With HSE06@PBE, we obtain for the gallium aluminum phosphide Ga₅AlP₆ in P3m1, No. 156 (+0.5% isotropic strain within the (0001) plane) a calculated bandgap of 2.0 eV.
With HSE03, we obtain for ordered In₀.₂₅Ga₀.₇₅N in P3m1, No. 156 a calculated bandgap of 1.2 eV. In experiments on In0.25Ga0.75N (alloy, P63mc), the band gap is 2.55 eV (film, 105 nm, 295 K, optical transmission).